Simulation summary

crystal, space group, case, theory, result, expt.
monoclinic rubidium lutetium tantalum oxide (RbLu₂TaO₆), P2₁, -, r²SCAN+rVV10, formation energy -3.4 eV atom⁻¹, -
hexagonal intermetallic ReMn₂, P6₃/mmc, -, PBE, formation energy -0.1 eV atom⁻¹, -
Mg2CrNbO6, R3, -, r²SCAN+rVV10, theoretical band gap E_g 2.4 eV, -
hexagonal cesium copper oxide (Cs₃CuO₃), P6₃/m, -, HSE06, E_g (HSE06) 2.39 eV, -
tetragonal vanadium iron aluminum silicide (V₃Fe₉Al₂Si₂), P4mm, -, PBE, volumetric mass density 7.04 g/cm³; E_compound − E_competing phases 4 meV atom⁻¹; crystal binding energy relative to isolated atoms 5.19 eV atom⁻¹; DOS at the Fermi level 0.26 per eV per atom, -
monoclinic VP₂O₇, P2₁, -, r2SCAN, average volume per atom 13 Å3/atom, volume 12.38 Å³/atom (diffraction)
SnP, P63/mmc, compare: mixture, RPBE, GGA-RPBE atomic volume 36.09 Å3/atom; formation energy computed using the RPBE functional 0.022 eV atom⁻¹, -
Ba2ScAlTe2Se3, Cmc21, -, r²SCAN+rVV10, net magnetic moment μ 0.0 μB/atom, -
orthorhombic yttrium scandium silicide (YScSi₃), Cmcm, -, r2SCAN, formation energy -0.7 eV atom⁻¹, -
CsNaZrSe3, Cmcm, -, r2SCAN, volumetric mass density 4.50 g/cm³; E_compound − E_competing phases 172 meV atom⁻¹; crystal binding energy relative to isolated atoms 3.93 eV atom⁻¹, -
MoBr2F, C2/m, -, r²SCAN+rVV10, average volume per atom 23 Å3/atom, -
YCu4AuS4, C2/c, -, PBE, average volume per atom 19 Å3/atom, -
monoclinic K₂TiSiO₅, C2/m, compare: mixture, PBE, PBE-optimized volume 18.85 Å3/atom; energy of formation calculated with the PBE functional -2.596 eV atom⁻¹, -
hexagonal Sc₂O₂Se, P6₃/mmc, -, r2SCAN, net magnetic moment μ 0.0 μB/atom, -
orthorhombic cerium rhenium iron boride (CeReFeB₆), Pmmm, -, r2SCAN, compression modulus 244 GPa, -
hexagonal KTlSeO₃, P6₃, -, r2SCAN, formation energy -1.2 eV atom⁻¹, -